Computed values

Within rev-vdW-DF2, FeVO4 (I-4m2, #119) is found to have a largest on-site spin moment of 3.702 μ_B. In the lab, FeVO4 (P-1) shows an ordered moment of 4.51 μB (for Fe, the largest of three sites, along the ellipse's major axis, at 2 K, by neutron diffraction).
Within r2SCAN meta-GGA, vanadium incorporated on the Nb sublattice in A15 Nb3Si (1 in 24) is found to have an a of 5.084 Å, an average distance from the dopant site to its 14 nearest neighbors of 2.928 Å and a ΔV/V (per-atom volumes) of -0.869 %.
Mg incorporated on the Cu sublattice (Mg(Cu)) in TlCuHfSe3 (Cmcm, #63) (1 in 6) was studied in r2SCAN meta-GGA, where its a equals 3.855 Å, its lattice parameter b equals 14.73 Å, its cell parameter along the c axis equals 10.23 Å, its average distance from the dopant site to its 4 nearest neighbors equals 2.487 Å and its ΔV/V (per-atom volumes) equals 1.312 %.
Within BEEF-vdW, Ga incorporated on the Sn sublattice (Ga(Sn)) in In3Sn (I4/mmm, #139) (1 in 8) (remark: doubtful) is found to have an electronic density of states near the Fermi level (within about 0.4 eV) of 0.421 states/eV per atom.
A neutral Ta vacancy defect (Vac(Ta)) in Ti5TaIn4 (P4/mmm, #123) (40-atom cell) was studied in r2SCAN meta-GGA, where its electronic density of states near the Fermi level (within about 0.4 eV) equals 0.865 states/eV per atom.
Within DFT (PBEsol), the (11-20) Ru3CuAl2 surface (P-3m1, #164) (8.4 Å film) is found to have a calculated band gap of 0.00 eV.
The (010) surface of Sc2BiSbO8 (Cmmm) (10.4 Å film) was studied in HISS, where its calculated band gap equals 2.87 eV.
Within GAM, Tl incorporated on the Ga sublattice (Tl(Ga)) in Pt4Zn3Ga (C2/m, #12) (1 in 4) (remark: doubtful: it includes the strain energy of another functional's geometry) is found to have a substitutional energy of 2.52 eV.
tetragonal KN3 was studied in r2SCAN meta-GGA, where its B0 equals 25 GPa. As measured, KN3 (I4/mcm) has a bulk modulus of 18.6 GPa (powder, X-ray equation of state).
The (11-20) surface of Cd4HgSe5 (R3m) (6.5 Å film) was studied in MGGAC, where its calculated Eg^dir equals 2.136 eV.
Within DFT-LDA, Sn incorporated on the Te sublattice (Sn(Te)) (next to 2 Cu and 2 Ge) in Cu2GeTe3 (Cm, #8) (1 in 15) is found to have an electronic density of states near the Fermi level (within about 0.4 eV) of 0.289 states/eV per atom.
CsNaZnS2 (C2/c, #15) was studied in PET-OMAD-S (machine-learned potential), where its heat of formation equals -1.05 eV atom⁻¹.
A neutral Te vacancy defect (Vac(Te)) in Rb2TeBr4I2 (I4/m, #87) (36-atom cell, from the pure elements) was studied in GAM (remark: doubtful: it includes the strain energy of another functional's geometry), where its ΔEf equals 2.16 eV.
Within r2SCAN+rVV10, Ni4Br5Cl3 (P1, #1) is found to have a heat of formation of -0.63 eV atom⁻¹.
The neutral C interstitial (C(i)) in Cu7BiO12 (Im-3, #204) (40-atom cell, from the pure elements) was studied in r2SCAN+D3(BJ), where its ΔEf equals -0.59 eV.
Zr3TiN4 (I4/mmm, #139) was studied in r2SCAN meta-GGA, where its a equals 4.517 Å and its cell parameter along the c axis equals 9.022 Å.
The (110) surface of CaSc4Zn5 (P4/mmm) (9.5 Å film) was studied in DFT (PBEsol), where its electronic density of states near the Fermi level (within about 0.2 eV) equals 0.978 states/eV per atom.
Within r2SCAN+rVV10, a neutral Ge antisite on the Te site (Ge(Te)) (site 10 of 10) in Ge4Bi3InTe10 (Pm, #6) (36-atom cell) (remark: doubtful: the average over energy may be far from the value at the Fermi level itself, and can even change the other way) is found to have an electronic density of states near the Fermi level (within about 0.4 eV) of 0.256 states/eV per atom.
Mg3Ta6O11 (P-3m1, #164) was studied in DD-r2SCANH, where its calculated largest energy gap near the Fermi level equals 1.721 eV and its calculated HOMO-LUMO gap equals 1.721 eV.
Ru3Ir (Pmmn, #59) was studied in WC (remark: doubtful: it includes the strain energy of another functional's geometry), where its heat of formation equals -0.05 eV atom⁻¹.
Ta incorporated on the Zr sublattice (Ta(Zr)) in AgFeZr2F11 (C2/m, #12) (1 in 4) was studied in r2SCAN+rVV10, where its net spin magnetic moment per cell equals 9 μ_B and its largest on-site spin moment equals 3.560 μ_B.
A free-standing 2D crystal of HfS2 (R-3m, #166) (2 layers) was studied in HSEsol, where its average electron effective mass equals 0.41 m0.
the (100) Zr4NiGa surface (I422, #97) (13.3 Å film) was studied in r2SCAN+rVV10, where its work function Φ equals 3.14 eV.
Within DFT (PBEsol), CoRuNi2Si2 (Pmn21) is found to have an electronic density of states near the Fermi level (within about 0.4 eV) of 0.796 states/eV per atom, a near-EF spin polarization of -12.50 %, a Hill-averaged shear modulus GH of 81.39 GPa, an isotropic Young's modulus in the Voigt–Reuss–Hill (VRH) scheme of 218.1 GPa, an ω_max(Γ) of the simulation cell of 420.8 cm-1 and a largest on-site spin moment of 0.487 μ_B.